Computed values

the AgAsSr(11-20) surface (P6_3/mmc) (8.9 Å thick film) was studied in PBE, where its electron affinity (EA) equals 3.43 eV.

The neutral v_{W} defect (next to 6 Ge and 4 Si) in Ge3Si5W4 (Amm2) (24-atom cell, μi = μi(pure element)) was studied in PET-OMat-S (machine-learned potential), where its formation energy equals 2.57 eV.

Within PBE, the neutral Nb_{Ta} defect in Nb3P4Ta (C2) (32-atom cell, μi = μi(pure element)) (remark: doubtful: it includes the strain energy of another functional's geometry) is found to have a formation energy of -0.15 eV.

Within PBEsol, the AuCu3-type Sn3Y(1 1 1) surface (Pm-3m) (13.4 Å thick film) (remark: doubtful) is found to have a N(E) within ~0.2 eV of EF of 0.579 states/eV per atom.

the O3SiZn(1 0 0) surface (C2/m) (11.8 Å thick film) was studied in PBEsol, where its ionization potential equals 6.42 eV.

The (010) surface of InGaN2 (Pmc21) (17.7 Å film) was studied in HSE06@PBE, where its ionization potential equals 5.87 eV.

A freestanding sheet of GaS (R-3m) (3-layer slab) was studied in r2SCAN+rVV10, where its calculated band gap equals 2.28 eV. Measurements on GaS (3-layer polytype, R-3m) find a band gap of 2.55 eV (film, room-temperature photoluminescence).

Within rev-vdW-DF2, the Te_{As} defect in pyrite-type As2Si (Pa-3) (substituted fraction x = 1/16) (remark: doubtful: it includes the strain energy of another functional's geometry) is found to have a ΔE_sub of 0.59 eV.

Within r2SCAN, Hf substituting for V in Na3VO4 (I-42m) (under +2.4% of biaxial strain in the (001) plane, 1 in 4) is found to have a calculated maximum gap around the Fermi energy of 4.055 eV and a calculated HOMO-LUMO gap of 0.117 eV.

Within PBE, O4PtRu (Cmmm) is found to have a N(E) within ~0.4 eV of EF of 0.538 states/eV per atom.

Within PET-MAD-S 1.6 (machine-learned potential), the neutral Ti_{Hf} defect in HfSi4Ti (Amm2) (30-atom cell, μi = μi(pure element)) is found to have a formation energy of 0.13 eV.

Within PBEsol, the Cd3HgTe4(0 1 0) surface (Cm) (11.5 Å thick film) is found to have an electron affinity (EA) of 4.08 eV.

the CoGePtSi(1 0 0) surface (P2_1) (9.6 Å thick film) was studied in PBEsol, where its N(E) within ~0.2 eV of EF equals 0.554 states/eV per atom.

Within PBE, a neutral S vacancy in Cd2SSe (P3m1) (36-atom cell, from the pure elements) (remark: doubtful: it includes the strain energy of another functional's geometry) is found to have a formation energy of 2.30 eV.

Within revPBE, the (110) surface of MoSi2-type Hf2Cu (I4/mmm) (11.0 Å film) is found to have a calculated band gap of 0.00 eV.

AsGa (R-3m) was studied in PET-OMAD-S (machine-learned potential), where its volume equals 23.0 Å³ per atom. Measurements on AsGa (F-43m) find a volume of 22.59 Å³/atom (diffraction).